Simulation summary

crystal & symmetry & case & functional & remark & result & expt. \\
\hline
Sc2AlSe & R3m, no. 160 & on the lattice of Sc2InSe & r²SCAN & - & average nearest-neighbor distance 2.801 Å; average distance from the Al site to its 6 nearest neighbors 3.039 Å & - \\
Rb3KIn4As4H4 & R3m, no. 160 & - & PET-OMAD-S (machine-learned potential) & without LO-TO splitting & highest Γ-point phonon frequency 1402 cm-1 & - \\
ordered Mg0.5Cd0.5Te & Amm2, no. 38 & - & r²SCAN & - & S-wave velocity of the polycrystalline material 1.459 km/s; θ_D from elastic constants 148.4 K & - \\
Rb2GeSb2 & Ibam, no. 72 & on the lattice of Rb2SnSb2 & SevenNet-0+D3(BJ) (machine-learned potential) & - & bulk modulus B 11 GPa & - \\
Li2SrGeSe4 & I-42m, no. 121 & at 2 GPa & PBEsol & - & cell volume per atom 22 A^3/atom & - \\
BaBF5 & Pmn2_1, no. 31 & - & WC & - & cell volume per atom 13 A^3/atom & - \\
NaCrTe2 & R-3m, no. 166 & - & LDA & - & net spin moment 0.8 Bohr magnetons per atom & NaCrTe2 (P-3m1): saturation moment per atom 0.65 μB (single crystal, in a saturating field, 2 K, SQUID magnetometry) \\
TaIn2 & P6222 & - & PET-MAD-S 1.6 (machine-learned potential) & - & cell volume per atom 21 A^3/atom & - \\
Na2CO3 & P21/m & - & r²SCAN & - & heat of formation -1.9 eV/atom & Na2CO3 (C2/m): formation enthalpy -1131 kJ/mol, or -1.954 eV/atom (298 K) \\
K2ZnSnSe4 & I-42m, no. 121 & on the lattice of Tl2ZnSnSe4 & PBEsol & - & bulk modulus B 26 GPa & - \\
BaLa2Nb2O9 & I4/mmm, no. 139 & +0.5% uniaxial strain along [100] & r²SCAN & - & total energy per atom referenced to zero strain 0.259 meV atom⁻¹; uniaxial stress σ (positive in tension) 1.295 GPa & - \\
YPd4Cu2Ga & R-3m, no. 166 & - & PBEsol & - & electronic DOS in a window of about ±0.2 eV centered on the Fermi energy 0.446 states/eV per atom & - \\
BaZnCdGa2 & Imm2, no. 44 & on the lattice of BaZnInGa2 & r²SCAN & - & average nearest-neighbor distance 2.849 Å; average distance from the Cd site to its 4 nearest neighbors 2.747 Å & - \\
Sc5AgSeS7 & R3m & - & HSE06 & - & calculated min. direct gap 2.472 eV & - \\
C26H12Br4FeO2S12 & C2/c, no. 15 & -1% biaxial strain in the (001) plane & r2SCAN+D3(BJ) & - & longest H bond length in the first coordination shell 1.083 Å & - \\
V2CoIrSi2 & P-4m2 & - & HSE06 & - & calculated min. direct gap 1.365 eV & - \\